DFT results

Crystal & Space group & Case & Theory & Remark & Result & lab value \\
\hline
Ge2Si3C3Sn2 & P3m1 & +1% biaxial strain in the (0001) plane & rev-vdW-DF2 & - & volume 16.9 A^3/atom & - \\
Pb3SnTe4 & P4/mmm & -2.4% biaxial strain in the (001) plane & AM05 & - & theoretical direct band gap 0.186 eV & - \\
Hf2ZrTaSi4 & Pmm2 & - & PET-MAD-S 1.6 (machine-learned potential) & - & formation energy from the elements -0.43 eV per atom & - \\
YSc$_2$Ga$_2$N$_5$ & No. 160 & lattice fixed to that of YSc$_2$In$_2$N$_5$ & DFT-PBE & - & electron effective mass m* 0.49 m_e & - \\
TaNbP$_2$ & No. 25 & under uniaxial strain of +1.6% in the [010] direction & DFT-PBEsol & doubtful & mean Fermi speed 3.393 10⁵ m/s & - \\
ScInN2 & P4/mmm & +1.5% uniaxial strain along [001] & PET-OMat-S+D3(BJ) (machine-learned potential) & without LO-TO splitting & highest-frequency Γ mode without LO–TO splitting 492 cm⁻¹ & - \\
Zr$_5$C$_2$P$_3$ & No. 166 & - & MACE-MPA-0 (machine-learned potential) & - & formation energy from the elements -1.12 eV per atom & - \\
alpha-cristobalite SiO2 & P41212 & +2% uniaxial strain along [001], other dimensions held & HSE06@PBE & - & theoretical direct band gap 7.393 eV & unstrained SiO2 (P42/mnm): optical gap = 8.75 eV (single crystal, 290 K, optical absorption threshold) \\
Pb$_3$Zr$_2$O$_7$ & No. 139 & 12 GPa & MACE-MPA-0 (machine-learned potential) & - & volume 14.5 A^3/atom & - \\
La$_2$ScAlO$_6$ & No. 148 & under uniaxial strain of +1% in the [1$\bar{1}$00] direction & DFT-PBEsol & - & direction-averaged hole mass m$_h$ (harmonic mean) 1.361 m_e; energy difference ΔE with respect to the unstrained lattice -0.558 meV per atom; uniaxial tensile stress (negative in compression) 2.232 GPa & - \\
Sc$_2$GaN$_3$ & No. 164 & lattice fixed to that of Sc$_2$AlN$_3$ & DFT-PBE & - & ⟨d$_{NN}$⟩ 2.178 angstrom; ⟨d$_{NN}$⟩ (Ga site, 6-fold coordination) 2.150 angstrom & - \\
FeCoB$_2$ & No. 119 & -1.5% (001) biaxial strain & MACE-MPA-0 (machine-learned potential) & - & volume 7.7 A^3/atom & - \\
β-Nb$_2$N & - & - & DFT-PBE & doubtful: it includes the strain energy of another functional's geometry & formation energy from the elements -0.93 eV per atom & formation enthalpy = -255.6 kJ/mol (298.15 K, combustion bomb calorimetry) \\
Hg$_4$Te$_3$Se & No. 215 & - & DFT (LDA) & doubtful: the k-mesh, or the interpolation on it, may be too coarse & G$_{VRH}$ 11.99 GPa; modulus of elasticity (Hill average) 33.27 GPa; second-order elastic constant C$_{11}$ 57.75 GPa; second-order elastic constant C$_{12}$ 45.13 GPa; second-order elastic constant C$_{44}$ 18.40 GPa; Poisson's ratio ν$_H$ in the Hill approximation 0.388 & - \\
Sr$_2$Pt$_5$Mg$_5$ & No. 38 & - & DFT-PBEsol & - & density of electronic states g(E) within roughly 0.4 eV on either side of the Fermi level 0.385 states/eV per atom & - \\
ZB GaAs & - & +1.5% shear deformation between [110] and [001] & DFT-PBEsol & without LO-TO splitting & highest-frequency Γ mode without LO–TO splitting 265 cm⁻¹ & unstrained GaAs (F-43m): highest zone-centre phonon = 267.5 cm⁻¹ (zone-centre TO phonon) \\
In$_4$TeSe$_2$S & No. 156 & - & HSE06@PBE & - & theoretical band gap 0.74 eV & - \\
CuF & P63mc & - & AM05 & doubtful: it includes the strain energy of another functional's geometry & formation energy from the elements -0.82 eV per atom & - \\
InBAlN$_3$ & No. 8 & - & DFT-PBE & - & volume 10.9 A^3/atom & - \\
Hf$_3$SiNb$_2$N$_6$ & No. 164 & - & MACE-MPA-0 (machine-learned potential) & - & volume 11.0 A^3/atom & - \\
WS$_2$ & - & two-dimensional crystal & DFT-PBE & - & ⟨d$_{NN}$⟩ 2.420 angstrom; thickness t measured between outermost atomic centres 3.145 angstrom; cell parameter a 3.186 angstrom; ⟨d$_{NN}$⟩ (S site, 3-fold coordination) 2.420 angstrom & - \\
BaTiO$_3$ & No. 38 & - & DFT-r2SCAN & - & volume 13.1 A^3/atom & volume = 12.85 Å³/atom (diffraction) \\
CoNi$_2$Pd & No. 10 & - & DFT-PBEsol & - & density of electronic states g(E) within roughly 0.2 eV on either side of the Fermi level 1.355 states/eV per atom; mean Fermi speed 2.559 10⁵ m/s; degree of spin polarisation around E$_F$ -78.01 %; highest spin moment of any atom 1.880 μB & - \\
Sc$_2$InGaN$_4$ & No. 156 & ordering with P3m1 symmetry, 40% of pairs unlike & PBE0 & - & theoretical band gap 3.02 eV & - \\
chalcopyrite CuInSe$_2$ & No. 122 & under uniaxial strain of -3% in the [001] direction & DFT-r2SCAN & - & energy difference ΔE with respect to the unstrained lattice 2.616 meV per atom; uniaxial tensile stress (negative in compression) -1.092 GPa & - \\
WSeTe & No. 186 & +1.5% (0001) biaxial strain & PET-OMat-S+D3(BJ) (machine-learned potential) & - & volume 22.6 A^3/atom & - \\
Janus SnSSe & - & -2.4% (0001) biaxial strain & PBE+D3(BJ) & - & volume 23.4 A^3/atom & - \\
ScNbO$_4$ & No. 65 & - & DFT-r2SCAN & - & theoretical direct band gap 2.628 eV & ScNbO4 (monoclinic wolframite-type, P2/c): band gap = 4.8 eV (powder, UV-vis diffuse reflectance) \\
L12 PdCo$_3$ & - & - & MACE-MPA-0 (machine-learned potential) & - & G$_{VRH}$ 101.2 GPa; modulus of elasticity (Hill average) 257.4 GPa; second-order elastic constant C$_{11}$ 282.4 GPa; second-order elastic constant C$_{12}$ 141.2 GPa; second-order elastic constant C$_{44}$ 128.7 GPa; Poisson's ratio ν$_H$ in the Hill approximation 0.272 & - \\
BaSrRu$_2$O$_6$ & No. 38 & +1.5% shear deformation between [001] and [010] & DFT-PBEsol & - & theoretical band gap 0.00 eV & - \\
Li4ZnCd3As4 & P-43m & at 4 GPa & DFT-PBE & - & electron effective mass m* 0.03 m_e & - \\
In$_5$P$_2$As$_2$Sb & No. 160 & - & SevenNet-0 (machine-learned potential) & - & second-order elastic constant C$_{44}$ 13.44 GPa; Poisson's ratio ν$_H$ in the Hill approximation 0.334; empirically predicted hardness H$_V$ 2.366 GPa; polycrystalline P-wave velocity 3.510 km s⁻¹; polycrystalline transverse sound velocity 1.753 km s⁻¹; elastic Debye temperature θ$_D$ 189.4 K & - \\